Calculated properties

Hg2MnZnS2Se2 [P1] / PBEsol / calculated band-gap energy: 0.40 eV
HgMnSSe [Cm] / HSE06 (remark: not the ground state) / calculated band-gap energy: 0.90 eV
BaSr2TiSn2O9 [P3m1] / PBEsol / m_e*: 0.41 m_e
ordered Hg0.25Zn0.75Se0.75Te0.25 [Pmm2] / Stillinger-Weber (force field) / lowest q = 0 optical phonon frequency ν_opt (minus sign if imaginary): 51.07 cm-1
orthorhombic cadmium diphosphide, -1.5% uniaxial strain along [010], other dimensions held / r2SCAN / mean NN distance: 2.291 Å / shortest bond length from Cd to its first coordination sphere: 2.539 Å / longest Cd–X distance (X = first-shell neighbor): 2.598 Å
WCr2 [Fd-3m] / HSE06 / cell volume per atom: 12.7 Å³ per atom
MgZn2O3 [Cmc2_1] / HSE06 / calculated E_g (direct): 3.145 eV [measured: MgZn2O3 (alloy, P63mc): band gap = 3.99 eV (film, optical transmission)]
ordered PtSi0.75Ge1.25 [P-43m] / r2SCAN / cell volume per atom: 17.3 Å³ per atom
In3Ga2AsSb4 [R3m], -1.5% uniaxial strain along [0001] / r2SCAN (remark: without LO-TO splitting) / highest-frequency Γ mode without LO–TO splitting: 245 cm-1
Hf3N [P6_322] / HSE06 / density of states within about 0.2 eV of the Fermi energy: 0.181 states/eV per atom / Hill-averaged shear modulus G_H: 90.45 GPa / Young's modulus E in the Hill approximation: 229.3 GPa / elastic stiffness constant C11: 279.7 GPa / elastic stiffness constant C12: 115.8 GPa / elastic stiffness constant C13: 91.06 GPa
selenium tetrafluoride (SeF4) [P2_1], at 0.5 GPa / rVV10 (remark: doubtful) / cell volume per atom: 15.2 Å³ per atom
Ag2AlBTeSe3 [P1] / PBEsol (remark: doubtful) / harmonic mean of the directional hole effective masses: 0.280 m_e
Al2B2AsBi3 [C2], on the lattice of Ga2B2AsBi3 / HSE06 / calculated E_g (direct): 0.563 eV
Ni3AgAu2In6 [R-3] / optB86b-vdW (remark: doubtful: it includes the strain energy of another functional's geometry) / excess enthalpy over a mechanical mixture of P-3m1 NiAuIn2 and P-3m1 NiAgIn2: 0.620 meV per atom
ordered Cd0.25Hg0.25Zn0.5S [Cm], -1.5% uniaxial strain along [010] / r2SCAN / energy difference ΔE with respect to the unstrained lattice: 1.050 meV per atom / σ (uniaxial, tension positive): -1.000 GPa
Ti3TaAl2N2 [P3m1] / WC / density of states within about 0.2 eV of the Fermi energy: 0.438 states/eV per atom